## HCl (I4mm)
PET-MAD-S 1.6+D3(BJ) (machine-learned potential) results
average volume per atom: 18.4 A^3/atom
measured: HCl (Cmc21): volume 19.77 Å³/atom (diffraction)

## tetragonal zirconium germanate (I-4m2), under biaxial strain of -1.5% in the (110) plane
SevenNet-0 (machine-learned potential) results
average volume per atom: 12.9 A^3/atom
measured: unstrained ZrGeO4 (I41/a): volume 10.41 Å³/atom (diffraction)

## zinc-blende ZnTe, under biaxial strain of +2.4% in the (001) plane
LDA results
average volume per atom: 27.5 A^3/atom
measured: unstrained ZnTe (F-43m): volume 28.08 Å³/atom (diffraction)

## orthorhombic TaHf2NbGe4 (Pmmm)
PBEsol results
average volume per atom: 17.3 A^3/atom

## cubic In3GaSb4 (P-43m)
PBE results
average volume per atom: 34.8 A^3/atom

## trigonal InAl2As3 (P3m1)
LDA results
average volume per atom: 23.9 A^3/atom

## cubic AlB3P4 (P-43m), +0.5% strain applied along the [111] axis
PBE results
average volume per atom: 14.0 A^3/atom

## rock-salt TiN (Fm-3m), +0.75% uniaxial strain along [110]
PBE results
average volume per atom: 9.6 A^3/atom
measured: unstrained TiN (Fm-3m): volume 9.51 Å³/atom (diffraction)

## monoclinic CdNSe3 (C2/m)
PBE+D3(BJ) results
average volume per atom: 21.6 A^3/atom

## monoclinic TaSnS4 (P2/m)
r2SCAN+D3(BJ) results
average volume per atom: 21.9 A^3/atom

## orthorhombic Bi2FeAlO6 (Pmm2), under biaxial strain of +2% in the (001) plane
rev-vdW-DF2 results
remark: not the ground state
average volume per atom: 13.0 A^3/atom

## SnBi2Sb2Te7 (P-3m1)
PET-OMat-S+D3(BJ) (machine-learned potential) results
average volume per atom: 32.5 A^3/atom

## Ti2CS (P63/mmc)
LDA results
average volume per atom: 11.8 A^3/atom
measured: volume 12.49 Å³/atom (diffraction)

## GeSi2O6 (C2), -2.25% biaxial strain in the (100) plane
PET-OMat-S (machine-learned potential) results
average volume per atom: 13.2 A^3/atom

## trigonal InGa2Sb3 (P3m1)
r²SCAN results
average volume per atom: 31.0 A^3/atom

## tetragonal VNbCN (P4/mmm), under biaxial strain of +2.4% in the (001) plane
PET-OMAD-S (machine-learned potential) results
average volume per atom: 10.1 A^3/atom